crystal	space group	case	experiment	method	remark	result
Rb3CrBr6	No. 139	at 4 GPa	-	AM05	-	volume 33.7 Å³/atom
rubidium hexaiodostannate	No. 225	-	-	SevenNet-0 (machine-learned potential)	-	energy of formation -1.04 eV/atom
TaNbP2	No. 44	+1% uniaxial strain along [100]	-	r2SCAN meta-GGA	-	volume 15.9 Å³/atom
CdO	F-43m	-	CdO (Fm-3m): bulk modulus 150 GPa (powder, high-pressure X-ray diffraction)	GGA-PBEsol	-	bulk modulus 105 GPa
Bi5SbSe2Te7	P3m1	-	-	PET-OMat-S+D3(BJ) (machine-learned potential)	-	bulk modulus 38 GPa
Ge4Si5C5	Cm	-	-	DFT-LDA	doubtful: it includes the strain energy of another functional's geometry	energy of formation 0.46 eV/atom
InGaAl2O6	No. 146	-3% uniaxial strain along [11-20]	-	DFT-LDA	-	theoretical band gap 3.01 eV
O3-lithium titanium disulfide	-	-	-	RPBE	-	density of states within about 0.2 eV of the Fermi level 0.552 states/eV per atom; mean Fermi velocity 3.396 10⁵ m/s
Pb5S4Se	No. 12	+3% biaxial strain in the (001) plane	-	r2SCAN meta-GGA	-	volume 28.3 Å³/atom
SrCaHf2O6	No. 121	-	-	GGA-PBE	-	hole mass (harmonic mean over directions) 1.082 m_e
WGeSi	No. 72	-2.4% uniaxial strain along [010]	-	r2SCAN meta-GGA	-	lattice constant a 8.021 Å; lattice constant b 9.045 Å; lattice constant c 4.632 Å; density 11.25 g/cm³; mean distance to the nearest neighbour 2.576 Å; shortest distance from Si to its first shell of neighbours 2.576 Å
W3MnCo4P4	No. 6	-	-	RPBE	doubtful: it includes the strain energy of another functional's geometry	energy of formation -0.41 eV/atom
w-aluminum nitride	-	-	band gap 6.0 eV (direct)	HSEsol	-	theoretical smallest direct gap 5.441 eV
V2S3Te	No. 156	-	-	PBE+D3(BJ)	-	net moment 0.25 μB/atom
GeBi2S4	No. 119	-	-	PBE0	doubtful: the step to a band edge, which was taken from another method's bands, may not hold here	theoretical band gap 0.00 eV
Pb2HfTiO6	Fm-3m	-	-	GGA-PBEsol	-	density 9.446 g/cm³; mean distance to the nearest neighbour 2.141 Å; lattice constant a 8.031 Å; mean distance from the Hf site to its 6 nearest neighbours 2.063 Å
ZrSnSe4	No. 10	-	-	DFT-LDA	-	volume 24.2 Å³/atom
FePtNi2	No. 47	+0.8% biaxial strain in the (001) plane	-	WC	-	density of states within about 0.2 eV of the Fermi level 1.101 states/eV per atom; mean Fermi velocity 2.616 10⁵ m/s; spin polarisation near the Fermi level -55.75 %; largest spin moment on one atom 2.801 μB
CsTlSnF6	No. 156	-	-	GGA-PBEsol	-	volume 18.6 Å³/atom
Zr2HfO6	No. 139	on the lattice of Zr2TiO6	-	WC	-	theoretical band gap 3.42 eV
CoAg	No. 166	spins alternating (10-11) planes	-	GGA-PBEsol	-	density of states within about 0.4 eV of the Fermi level 1.552 states/eV per atom; largest spin moment on one atom 1.510 μB; energy relative to the ferromagnetic start 174.3 meV per Co atom
In3AlN4	No. 166	-	-	GGA-PBEsol	-	energy of formation -0.11 eV/atom
LiNbNCl	No. 187	-	-	WC	-	density of states within about 0.2 eV of the Fermi level 0.524 states/eV per atom
TiNbN2	No. 141	-	-	r2SCAN meta-GGA	doubtful: it includes the strain energy of another functional's geometry	energy of formation -1.47 eV/atom